Calculated properties

tetragonal strontium magnesium tungstate (-1% biaxial strain in the (001) plane) was studied in revPBE+SOC, where its cell volume per atom equals 12.9 Å3/atom.

Sn4Ge4SeTe7 in Cm (-2.25% biaxial strain in the (100) plane) was studied in PBEsol, where its cell volume per atom equals 27.9 Å3/atom.

Within PET-OMat-S (machine-learned potential), Ir5CoAl6 in No. 65 (+2% uniaxial strain along [100]) is found to have a cell volume per atom of 13.5 Å3/atom.

Fe2Ni in P-3m1 (+0.75% biaxial strain in the (10-10) plane) was studied in PET-OMat-S (machine-learned potential), where its cell volume per atom equals 11.5 Å3/atom.

Al2PAs in No. 160 (at 4 GPa) was studied in LDA, where its cell volume per atom equals 20.5 Å3/atom.

V2InC in No. 194 (+3% uniaxial strain along [1-100]) was studied in MACE-MPA-0 (machine-learned potential), where its cell volume per atom equals 13.7 Å3/atom.

ZrNbCN in No. 99 (-1.5% uniaxial strain along [001]) was studied in r2SCAN, where its cell volume per atom equals 11.6 Å3/atom.

TeSO6 in No. 148 was studied in PBEsol, where its cell volume per atom equals 9.6 Å3/atom.

Within PBE, SnSe2 (stannic selenide) in No. 136 is found to have a cell volume per atom of 29.7 Å3/atom. In the lab, SnSe2 (P-3m1) shows a volume of 25.74 Å³/atom (diffraction).

CSi9 in No. 160 was studied in GFN1-xTB (tight binding), where its cell volume per atom equals 19.8 Å3/atom.

Within SevenNet-l3i5 (machine-learned potential), In6PAs5 in No. 156 is found to have a cell volume per atom of 29.1 Å3/atom.

NiPt in No. 221 was studied in PBE, where its cell volume per atom equals 13.3 Å3/atom.

Within LDA, Ge2ZrTiO6 in No. 225 is found to have a cell volume per atom of 12.1 Å3/atom.

WNbS2Se2 in No. 156 was studied in PBE+D3(BJ), where its cell volume per atom equals 19.2 Å3/atom.

Within PBEsol, FePt3 in No. 123 (+2.25% biaxial strain in the (001) plane) is found to have a cell volume per atom of 14.6 Å3/atom. Experimentally, unstrained FePt3 (Pm-3m) has a volume of 14.42 Å³/atom (diffraction).

CuAu-ordered Ga2AsP (-1.5% biaxial strain in the (001) plane) was studied in GFN1-xTB (tight binding), where its cell volume per atom equals 22.8 Å3/atom.